Simulation summary

Crystal & Space group & System & experiment & Functional & Cell volume per atom [Å^3/atom] \\
\hline
Pt$_{5}$Sn$_{2}$ & P4/mmm, #123 & - & - & r²SCAN+SOC & 17.5 \\
chalcopyrite silver indium telluride & - & -0.8% biaxial strain in the (100) plane & unstrained AgInTe2 (I-42d): volume = 33.02 Å³/atom (diffraction) & r²SCAN & 33.9 \\
MgCd$_{2}$S$_{2}$Se & Imm2, #44 & at 1 GPa & - & PBEsol & 24.7 \\
BaLa2Ru & R3m & - & - & PBEsol & 36.3 \\